RhPS [P213]
functional: MACE-MPA-0 (machine-learned potential)
volume: 15.8 Å³/atom

IrPdCuGa [#216], under biaxial strain of -1% in the (001) plane
functional: SOGGA
volume: 13.1 Å³/atom

GeO2 [#20]
functional: DFT-r2SCAN
minimum optical phonon frequency ω_min at the Γ point (imaginary modes negative): -55.07 cm-1
orientationally averaged electronic relative permittivity εr,∞: 2.603
long-wavelength index of refraction (isotropic average): 1.613
experiment: GeO2 (P42/mnm): electronic permittivity 4.4 (along c); GeO2 (phase not stated): refractive index 2.016 (at 589 nm, cation coordination 6, mean if anisotropic)

Rb2NaTcO4 [#82]
functional: DFT-HSE06
computed band gap: 1.98 eV